Calculated properties

Calculations on rock-salt PbTe (Fm-3m) with DFT-PBE yield a bulk modulus B of 38 GPa. Measurements on it find a bulk modulus of 39.8 GPa. Calculations on monoclinic ordered Mg0.2Zn0.8O (C2/m) ((001)-plane biaxial strain: -1.5%, cell clamped out of plane) with DFT-PBEsol yield a lowest zone-centre optic mode frequency (negative when imaginary) of 127.9 cm⁻¹, a mean high-frequency relative permittivity of 4.814 and a static refractive index n(0) averaged over directions of 2.194. Calculations on moissanite-6H (silicon carbide) (starting from the P63mc structure) with GFN1-xTB (tight binding) yield an energy per atom referenced to the C2/m structure of -468.4 meV atom⁻¹. With DFT-PBEsol, we obtain for NiZnSb (F-43m) (+1.5% uniaxial strain along [111], other dimensions held) a mean nearest-neighbour (NN) spacing of 2.541 angstrom, a shortest Ni–neighbor distance in the first coordination shell of 2.540 angstrom and a distance from nickel to the furthest atom in its first coordination sphere of 2.558 angstrom. With DFT-PBE, we obtain for ZrCoAl (Amm2) a lattice constant a of 8.116 angstrom, a unit-cell parameter b of 5.190 angstrom and a unit-cell parameter c of 8.834 angstrom. Calculations on h-ScN (P63/mmc) with PET-OMAD-S (machine-learned potential) yield a cell volume per atom of 13.1 Å^3/atom. In the lab, ScN (Fm-3m) shows a volume of 10.94 Å³/atom (diffraction). With DFT-PBEsol, we obtain for wurtzite MgTe (P63mc) a harmonic mean of the directional hole effective masses of 0.441 m₀. Calculations on B2 ScRu (Pm-3m) (at 6 GPa) with DFT-PBEsol yield a lattice constant a of 3.132 angstrom, a calculated density of 7.892 g/cm^3, a mean nearest-neighbour (NN) spacing of 2.712 angstrom, a shortest Ru–neighbor distance in the first coordination shell of 2.712 angstrom, a distance from ruthenium to the furthest atom in its first coordination sphere of 2.712 angstrom and a dilatation ΔV/V of -3.492 %. Experimentally, ScRu (B2, Pm-3m) at ambient pressure has a density of 7.4 g/cm³. Experimentally, ScRu (Pm-3m) at ambient pressure has a = 3.203 Å (experimental lattice constant quoted from earlier work). Calculations on hcp rhenium (P63/mmc) (ε_biax = +0.75% in the (0001) plane) with PET-OMAD-S (machine-learned potential) yield an E_strained − E_unstrained of 2.888 meV atom⁻¹ and a mean in-plane stress (negative in compression) of 4.256 GPa. Calculations on tetragonal ordered Cd0.5Hg0.5O (P4/mmm) (ε_biax = +1.6% in the (001) plane) with DFT-PBE yield a DOS within ~0.2 eV of EF of 0.148 states/eV per atom, an E_strained − E_unstrained of 1.878 meV atom⁻¹, a mean in-plane stress (negative in compression) of 1.476 GPa and a mean carrier speed at the Fermi energy of 3.701 10⁵ m/s. Calculations on cubic Pt3Fe (Pm-3m) (cell parameters taken from Ni3Fe) with DFT-PBE yield a Debye characteristic temperature from elastic data of 503.0 K. With DFT-PBEsol, we obtain for orthorhombic MgPb (Pmma) (uniaxial [010] strain of +2%) a cell volume per atom of 25.4 Å^3/atom. With MACE-MPA-0 (machine-learned potential), we obtain for Heusler FeCo2Ge (Fm-3m) a formation energy per atom of -0.16 eV/atom. Measurements on it find a formation enthalpy of -46.39 kJ/mol, or -0.1202 eV/atom (powder, 298 K, high-temperature direct synthesis calorimetry). Calculations on face-centered cubic platinum (ε_biax = +2.4% in the (111) plane) with BLYP yield a cell volume per atom of 16.8 Å^3/atom. In experiments on unstrained Pt (Fm-3m), the volume is 15.09 Å³/atom (diffraction). With PET-MAD-S 1.6 (machine-learned potential), we obtain for monoclinic ordered Mg0.5Cd0.25Zn0.25O (Pm) (shear strain of +3.38% between the [001] and [010] directions) an E_strained − E_unstrained of 1.526 meV atom⁻¹ and a shear stress of 1.119 GPa. Calculations on hexagonal ordered In0.5Ga0.5N (P63mc) (external pressure of 8 GPa) with DFT-PBE (remark: doubtful: the gap is so narrow that the bands may be inverted) yield a harmonic mean of the directional hole effective masses of 0.721 m₀. Calculations on tetragonal CdCuO2 (P4/mmm) with MACE-MPA-0 (machine-learned potential) yield a G_VRH of 39.21 GPa, a Hill Young's modulus EH of 107.8 GPa, an elastic stiffness constant C11 of 260.9 GPa, an elastic stiffness constant C12 of 169.8 GPa, an elastic stiffness constant C13 of 72.12 GPa and an elastic stiffness constant C33 of 193.6 GPa. With DFT-PBEsol, we obtain for trigonal Ti2Si3C3Sn2 (P3m1) a lattice constant a of 3.131 angstrom, a unit-cell parameter c of 17.88 angstrom, a calculated density of 4.963 g/cm^3 and a mean nearest-neighbour (NN) spacing of 2.102 angstrom. Calculations on orthorhombic Pb4SnSeTe4 (Imm2) (uniaxial [001] strain of -1.2%) with DFT-PBE yield a cell volume per atom of 33.7 Å^3/atom. With DFT-PBEsol, we obtain for collapsed tetragonal Ca122 (I4/mmm) a formation energy per atom of -0.60 eV/atom. Calculations on orthorhombic lithium orthozirconate (Cmcm) with DFT-PBEsol yield an average electron effective mass of 0.70 m₀. Calculations on rhombohedral ordered GaTe0.5Se0.5 (R-3m) with PET-OMat-S (machine-learned potential) yield a cell volume per atom of 23.8 Å^3/atom. With DFT-r2SCAN, we obtain for cubic Mg3Sb2P4 (P-43m) (ε_biax = +3.6% in the (001) plane) a DOS within ~0.2 eV of EF of 0.189 states/eV per atom and a mean in-plane stress (negative in compression) of 2.324 GPa. Calculations on cubic MnPtNiGa (F-43m) with DFT-PBE yield a formation energy per atom of -0.39 eV/atom. With rVV10, we obtain for monoclinic ordered MoS0.25Se1.75 (Pm) (uniaxial [100] strain of +2.4%) a harmonic mean of the directional hole effective masses of 0.835 m₀. Calculations on rhombohedral YSc2Al2N5 (R3m) (external pressure of 3 GPa) with DFT-PBE yield a lattice constant a of 3.133 angstrom, a unit-cell parameter c of 38.00 angstrom, a calculated density of 4.670 g/cm^3, a mean nearest-neighbour (NN) spacing of 2.179 angstrom, a shortest Al–neighbor distance in the first coordination shell of 2.122 angstrom and a distance from aluminum to the furthest atom in its first coordination sphere of 2.133 angstrom. Calculations on cubic CuAl (Pm-3m) (cell parameters taken from NiAl) with DFT-PBEsol yield a DOS within ~0.2 eV of EF of 0.275 states/eV per atom and a mean carrier speed at the Fermi energy of 8.840 10⁵ m/s. Calculations on Hg2ZnTe3 (C2) with SevenNet-0+D3(BJ) (machine-learned potential) (remark: doubtful: it relaxed to a cell whose proportions differ from the given one's by over 8%) yield a G_VRH of 6.51 GPa, a Hill Young's modulus EH of 17.76 GPa, a Poisson's ratio (Hill) of 0.365, a polycrystalline P-wave velocity of 1.944 km s⁻¹, a transverse wave speed cT in a polycrystalline solid of 0.897 km s⁻¹ and a Debye characteristic temperature from elastic data of 97.83 K. Calculations on tetragonal ordered CaHf0.5Zr0.5O3 (P4/mmm) with PW91 (remark: doubtful) yield a harmonic mean of the directional hole effective masses of 1.290 m₀. Calculations on orthorhombic ordered Sn0.5Si0.5O2 (Fmmm) (external pressure of 6 GPa) with DFT-PBEsol yield a calculated minimum direct energy gap of 2.667 eV. With GFN1-xTB (tight binding), we obtain for monoclinic GaAl5As6 (Cm) a cell volume per atom of 22.0 Å^3/atom. With GFN1-xTB (tight binding), we obtain for orthorhombic NbMo3S8 (Pmm2) (shear strain of +1.5% between the [100] and [001] directions) (remark: doubtful: it relaxed to a cell whose proportions differ from the given one's by over 8%) a calculated energy gap of 0.00 eV.